When hexagonal MoP in P63/mmc, #194 is calculated with HSE06, the formation energy from the elements is -0.7 eV per atom.
We ran PET-OMat-S (machine-learned potential) on AgYTe2 in I-42d and found that its volume is 38 Å^3/atom.
We ran rev-vdW-DF2 on trigonal WSeTe in P-3m1, #164 (C2/m-type order, 10% pairs of dissimilar atoms) and found that its energy per atom referenced to the C2/m-ordered phase with 65% unlike pairs is 15.85 meV per atom.
When Zr2Ga3 in Cmcm is calculated with r2SCAN+rVV10, the volume is 18 Å^3/atom. As measured, Zr2Ga3 (Fdd2) has a volume of 17.85 Å³/atom (diffraction).
We ran revTPSS on SiC in P3m1 (-1% biaxial strain in the (11-20) plane) and found that its hole eff. mass (directional harmonic avg.) is 0.572 m_0. As measured, unstrained SiC (α, P63mc) has a hole mass of 1 m_e (weighted average).
We ran r2SCAN on Al5Ga3N4As4 in Cm and found that its density of states N(E) averaged over approximately E_F ± 0.4 eV is 0.110 states/eV per atom, its G_VRH is 45.92 GPa, its E_Hill is 119.9 GPa, its Voigt-Reuss-Hill Poisson ratio ν_VRH is 0.305, its polycrystalline longitudinal elastic wave velocity v_l is 6.127 km/s and its transverse acoustic velocity v_T in polycrystalline form is 3.243 km/s.
We ran r2SCAN on Au in Fm-3m (+1.5% biaxial strain in the (111) plane, other dimensions held) (remark: doubtful: two programs disagree under PBEsol) and found that its reflectance at 589 nm is 71.77 %, its n at 589 nm is 0.693, its k (589 nm) is 2.636 and its n at 193 nm is 1.712. In the lab, unstrained Au (Fm-3m) shows a refractive index of 0.19 (at 950 nm, 298 K).
When monoclinic Sn3Se4 in P21/c, #14 is calculated with rVV10, the incompressibility is 35 GPa.
We ran r2SCAN+D3(BJ) on triclinic C6H8N10O10 in P-1, #2 (-0.8% (010) biaxial strain) and found that its energy difference ΔE with respect to the unstrained lattice is 0.154 meV per atom and its average of the two in-plane principal stresses (tension taken as positive) is -0.323 GPa.
We ran PBEsol on Sb2O3 in Pccn (-0.75% uniaxial strain along [001]) and found that its first-shell Sb bond distance (max.) is 2.066 angstrom and its strain averaged over the two transverse directions is 0.133 %.
When trigonal CsKSn2As2 in P3m1, #156 is calculated with HSE06, the conduction-band effective mass is 0.12 m_0.
We ran PBEsol on rhombohedral TlInB2O6 in R-3, #148 (-3% (11-20) biaxial strain) and found that its conduction-band effective mass is 0.45 m_0.
When orthorhombic Cd2HgSSe2 in Cmc21, #36 is calculated with Stillinger-Weber (force field), the G_VRH is 29.13 GPa, the E_Hill is 74.61 GPa, the Voigt-Reuss-Hill Poisson ratio ν_VRH is 0.280, the polycrystalline longitudinal elastic wave velocity v_l is 3.877 km/s, the transverse acoustic velocity v_T in polycrystalline form is 2.142 km/s and the Θ_D (elastic) is 237.4 K.
We ran r2SCAN+SOC on cubic Ir4N in Pm-3m, #221 and found that its density of states N(E) averaged over approximately E_F ± 0.2 eV is 1.268 states/eV per atom.
We ran r2SCAN on orthorhombic FeRhNi4 in Amm2, #38 (-1% (001) biaxial strain) and found that its net spin moment is 1.1 μ_B/atom.
When pyrite PtN2 (-0.8% (001) biaxial strain) is calculated with r2SCAN+D3(BJ)+SOC, the conduction-band effective mass is 0.46 m_0.
When cubic K2TaRuO6 in Fm-3m, #225 is calculated with MACE-MPA-0 (machine-learned potential) (remark: not the ground state; without LO-TO splitting), the ω_max(Γ) is 810 cm-1.
We ran LAK on tetragonal TiRh2Al in P4/mmm, #123 (remark: doubtful: it includes the strain energy of another functional's geometry) and found that its formation energy from the elements is -1.0 eV per atom.
We ran r2SCAN+D3(BJ) on Ge4SSe6Te in P3m1 and found that its formation energy from the elements is -0.1 eV per atom.
We ran PBEsol on NbCu2 in I4/mmm (on the lattice of MoCu2) and found that its calculated band-gap energy is 0.0 eV.
When monoclinic GaAl4AsSb4 in Cm, #8 is calculated with MACE-MPA-0 (machine-learned potential), the incompressibility is 54 GPa.
We ran r2SCAN on Mg3HgAu2 in P4/mmm (on the lattice of Mg3IrAu2) and found that its incompressibility is 131 GPa.
We ran HSE06 on rhombohedral KNaSr2Cl6 in R3, #146 (+1.5% [11-20] uniaxial strain) and found that its calculated band-gap energy is 6.6 eV.
We ran DD-r2SCANH on ZnAl2O4 spinel in Fd-3m, #227 (+1% [110] uniaxial strain) and found that its calculated direct gap E_g,dir is 7.433 eV.
We ran PET-OMat-S (machine-learned potential) on Ta2WGe2 in P4/mbm and found that its formation energy from the elements is -0.1 eV per atom.
We ran r2SCAN+rVV10 on RePd5 in Cmmm and found that its density of states N(E) averaged over approximately E_F ± 0.2 eV is 0.851 states/eV per atom.
We ran MACE-MPA-0 (machine-learned potential) on MoRu3Ni2 in Amm2 (-2% uniaxial strain along [100]) and found that its volume is 13 Å^3/atom.
We ran PET-OMat-S (machine-learned potential) on tetragonal Na2InAlSe4 in I-4, #82 and found that its volume is 29 Å^3/atom.
When CaNb2S6 in C2/m is calculated with LDA, the calculated band-gap energy is 0.9 eV.
We ran HLE16 on tetragonal Mn2GeSe4 in I-42m, #121 and found that its net spin moment is 0.0 μ_B/atom.
When orthorhombic MgSiN2 in Pna21 is calculated with PBEsol, the hole eff. mass (directional harmonic avg.) is 1.404 m_0 and the median optical transition energy is 8.736 eV.
When rhombohedral In2GaAlP4 in R3m, #160 (+1.6% (0001) biaxial strain) is calculated with PBEsol, the calculated band-gap energy is 0.7 eV. When unstrained Al0.25Ga0.25In0.5P (alloy, F-43m) is measured, the band gap is 2.25 eV (disordered alloy, at direct-indirect crossover composition).